Simulation summary

compound; space group; system; expt.; method; remark; result
β-quartz silica; -; -; SiO2 (P3221): formation enthalpy -910.6 kJ/mol (298.15 K, CODATA key value); LDA; -; formation enthalpy -3.2 eV/atom
Ba2SnPbO6; I4/mmm, No. 139; -; -; r²SCAN; -; theoretical band gap E_g 0.0 eV
L10 CoPt; -; -; net moment 1.2 μB/atom; RPBE; -; net magnetic moment μ 1.2 μB/atom
ordered Zr0.5Ti0.5PdSn; P-4m2, No. 115; -; -; PET-MAD-S 1.6 (machine-learned potential); -; formation enthalpy -0.7 eV/atom
NaSn2As2; R-3m, No. 166; -; volume 25.55 Å³/atom (diffraction); PBEsol; -; volume per atom 25 Å³/atom
CuAu-ordered GaP0.5As0.5; -; -; -; PET-OMat-S (machine-learned potential); -; bulk modulus 66 GPa
ordered CsTa0.5Nb0.5O3; Pmm2, No. 25; -; -; PBE; -; formation enthalpy -2.5 eV/atom
ScLa2AlO6; R3; -; -; SevenNet-l3i5 (machine-learned potential); -; "single-crystal elastic constant C44 32.75 GPa; Hill-averaged Poisson ratio 0.314; isotropic aggregate V_P 5.676 km/s; S-wave velocity of the polycrystalline material 2.955 km/s; elastic Debye temperature θ_D 412.3 K"
delta-tantalum nitride; -; -; -; r²SCAN; -; "density of states N(E) averaged over approximately E_F ± 0.2 eV 0.405 states/eV per atom; average Fermi velocity 9.830 10⁵ m/s"
zinc blende ZnTe; -; +2.4% (001) biaxial strain; unstrained ZnTe (F-43m): hole mass 0.6 m_e (300 K); LDA; -; "harmonic mean of the directional hole effective masses 0.172 m_0; strain energy 6.638 meV per atom; average in-plane stress (σ_xx + σ_yy)/2 (tensile > 0) 1.630 GPa"
rock salt lead sulfide; -; external pressure of 1 GPa; PbS (halite, Fm-3m) at ambient pressure: hole mass 0.1 m_e (density-of-states); PBE; -; harmonic mean of the directional hole effective masses 0.128 m_0
ordered In0.25Al0.75P0.5As0.5; Pm, No. 6; +0.8% (001) biaxial strain; -; MS2; -; CBM effective mass 0.34 m_0
γ-TiCu; P4/nmm; +2.25% biaxial strain in the (001) plane, other dimensions held; -; LDA; -; "density of states N(E) averaged over approximately E_F ± 0.2 eV 0.636 states/eV per atom; average Fermi velocity 3.719 10⁵ m/s; strain energy 13.98 meV per atom; average in-plane stress (σ_xx + σ_yy)/2 (tensile > 0) 6.931 GPa"
Ti3Co3Ge2Si; P-62m; -; -; PBE; doubtful: the average over energy may be far from the value at the Fermi level itself, and can even change the other way; density of states N(E) averaged over approximately E_F ± 0.2 eV 0.842 states/eV per atom
Sc2Ge2Te5; P-3m1, No. 164; uniaxial [11-20] strain of +0.5%; -; rev-vdW-DF2; -; volume per atom 29 Å³/atom
2H-aluminum phosphide; -; -; -; revPBE+D3(BJ); -; "G_Hill 44.62 GPa; aggregate Young's modulus Y (VRH) 115.2 GPa; single-crystal elastic constant C11 157.8 GPa; single-crystal elastic constant C12 66.17 GPa; single-crystal elastic constant C13 48.84 GPa"